First-principles data

Within HSE06@PBE, PbCdS₂ (R3̄m, no. 166) is found to have a computed energy gap of 1.4 eV.
Within RPBE, VTiCN (R3m, no. 160) (-2% strain applied along the [11̄00] axis) is found to have a computed energy gap of 0.0 eV.
Within GW (G0W0 from PBEsol), AgCu7O4 (C2/m) is found to have a computed energy gap of 1.1 eV.
SnMoS₃Se (P3m1, no. 156) (pressurized to 3 GPa) was studied in rVV10, where its computed energy gap equals 0.0 eV.
Ca2AlTaO6 (P4/mmm) was studied in PBE0, where its computed energy gap equals 3.7 eV.
Within GGA-PBEsol, ZrS2 (Pca21) (+1.5% uniaxial strain along [100], other dimensions held) is found to have a computed energy gap of 0.8 eV. In experiments on unstrained ZrS2 (1T octahedral layered, P-3m1), the band gap is 1.68 eV.
Within vdW-DF-cx, PdPtCu₆ (Fm3̄m, no. 225) is found to have a computed energy gap of 0.0 eV.
Within GGA-PBEsol, ZrSiO4 (F222) is found to have a computed energy gap of 4.9 eV. Measurements on ZrSiO4 (body-centred tetragonal, I41/amd) find a band gap of 6.5 eV (approximate experimental value).
diindium tritelluride (Imm2, no. 44) was studied in GGA-PBE (remark: doubtful: the gap is so narrow that the bands may be crossed or inverted), where its computed energy gap equals 0.1 eV. As measured, In2Te3 (α, F-43m) has a band gap of 1.2 eV (0 K).
A sheet of HfZrSe₃Te was studied in r²SCAN (remark: doubtful: so small a gap may close between the k-points), where its computed energy gap equals 0.1 eV.
ordered Mg₀.₅Zn₀.₅O (P3m1, no. 156) (P3m1 ordered phase, 50% dissimilar pairs) was studied in GGA-PBEsol, where its computed energy gap equals 1.7 eV. Experiment gives Mg0.5Zn0.5O (alloy, P63mc) a band gap of 4.5 eV (film).
Within HSEsol, TiGeO₄ (Cmmm, no. 65) (under biaxial strain of +1% in the (010) plane) is found to have a computed energy gap of 2.7 eV.
Within r2SCAN+D3(BJ)-ATM, NaSbSTe (Pmm2, no. 25) (pressurized to 2 GPa) is found to have a computed energy gap of 0.0 eV.
Within GGA-PBE, VNbN₂ (P3m1, no. 156) (pressurized to 3 GPa) is found to have a computed energy gap of 0.0 eV.
Cd₂SbCl (R3̄m, no. 166) (keeping the Cd₂AsCl lattice) was studied in GGA-PBE, where its computed energy gap equals 0.0 eV.
Within SCAN, ZrWN2 (P-3m1) is found to have a computed energy gap of 0.0 eV.